Within GGA-PBEsol, Zr2O [P-3m1] is found to have a density of states within about 0.2 eV of the Fermi level of 0.332 states/eV per atom and a mean Fermi velocity of 4.793 10⁵ m/s.
YZnGa [Imm2] ([001] axis strained uniaxially by -3%) was studied in GGA-PBEsol, where its density of states within about 0.2 eV of the Fermi level equals 0.624 states/eV per atom, its energy relative to the unstrained cell equals 7.046 meV/atom and its uniaxial stress, positive in tension equals -3.650 GPa.
Mn4GaZn [Cmmm] was studied in SevenNet-l3i5 (machine-learned potential), where its lowest optical phonon at the zone centre (negative if imaginary) equals 68.24 cm⁻¹.
Within r²SCAN, Ru3Cu2Co2 [C2/m] is found to have a net moment of 0.8 μB/atom.
Within LDA, Na2SiN2 [C2/m] (on the lattice of Na2CN2) is found to have a calculated band gap of 1.1 eV.
AgInTeS [I2_12_12_1] was studied in HSE03, where its calculated band gap equals 1.0 eV.
Within GGA-PBEsol, Ba3Lu2S6 [I4/mmm] is found to have a calculated smallest direct gap of 1.450 eV.
LaCrC2 [Amm2] (at 8 gigapascals) was studied in PBEsol+SOC, where its net moment equals 0.3 μB/atom.
Within r²SCAN, PtNi8 [I4/mmm] (ferromagnetic configuration) is found to have an energy of formation of 0.0 eV/atom.
Within r²SCAN, Ca2LaYAl4Si4 [C2/m] is found to have a lattice constant a of 18.90 Å, a lattice constant b of 4.177 Å, a lattice constant c of 7.251 Å, a density of 3.318 g/cm³, a mean distance to the nearest neighbour of 2.673 Å and a β of the conventional cell of 112.6 °.
Within GGA-PBEsol, Sc3ZrIr2Rh2 [P4mm] is found to have an energy of formation of -1.0 eV/atom.
Rb2SiH5F [I4mm] was studied in AM05, where its energy of formation equals -0.8 eV/atom.
Within HSE, Cd2Zn3S2Te3 [R3m] (-2% biaxial strain in the (0001) plane) is found to have a lattice constant a of 4.177 Å, a lattice constant c of 53.20 Å, a density of 5.378 g/cm³, a mean distance to the nearest neighbour of 2.542 Å, a shortest distance from Te to its first shell of neighbours of 2.607 Å and a longest distance from Te to its first shell of neighbours of 2.795 Å.
C5H6IN3O2 [P2_12_12_1] (at 1 gigapascals) was studied in HSE06+D3(BJ), where its calculated smallest direct gap equals 2.599 eV. When C5H6IN3O2 (P212121) at ambient pressure is measured, the optical gap is 2.53 eV (UV-Vis transmission cutoff).
C32H34N2O2S2 [P-1] was studied in LDA (remark: doubtful: it includes the strain energy of another functional's geometry), where its energy of formation equals -0.2 eV/atom.
Li2GaMnSe4 [P2/m] was studied in PET-OMat-S (machine-learned potential), where its bulk modulus equals 43 GPa.
Mg2PbHg4Te7 [R3m] was studied in HSE, where its calculated band gap equals 0.7 eV.
Within SevenNet-l3i5 (machine-learned potential), CsCaBi [P4/nmm] (at 3 gigapascals) is found to have a shear modulus (Hill average) of 5.29 GPa, a Young's modulus (Hill average) of 14.90 GPa, an elastic constant C11 of 31.55 GPa, an elastic constant C12 of 25.04 GPa, an elastic constant C13 of 22.84 GPa and an elastic constant C33 of 37.27 GPa.
SrScPt2Ga2 [P-3m1] was studied in GGA-PBEsol, where its density of states within about 0.2 eV of the Fermi level equals 0.575 states/eV per atom, its shear modulus (Hill average) equals 30.10 GPa, its Young's modulus (Hill average) equals 80.90 GPa, its elastic constant C11 equals 171.8 GPa, its elastic constant C12 equals 101.8 GPa and its elastic constant C13 equals 47.36 GPa.
Within GGA-PBEsol, Ag2Cu7 [Immm] is found to have an elastic Debye temperature of 280.9 K.
Within GGA-PBEsol, Cu2ZnGeTe4 [Ama2] is found to have an energy of formation of -0.1 eV/atom.
CaPbSn2Te4 [Imma] (ordering with Imma symmetry, 62% of pairs unlike) was studied in r²SCAN, where its energy of formation equals -0.7 eV/atom.
W5Te8 [C2/m] (in the unit cell of Cr5Te8) was studied in GGA-PBEsol, where its calculated band gap equals 0.0 eV.
AgF2 [Cmce] (+1.5% biaxial strain in the (010) plane) was studied in r2SCAN+D3(BJ), where its density of states within about 0.2 eV of the Fermi level equals 0.519 states/eV per atom, its energy relative to the unstrained cell equals 2.617 meV/atom and its mean in-plane stress, positive in tension equals 2.159 GPa.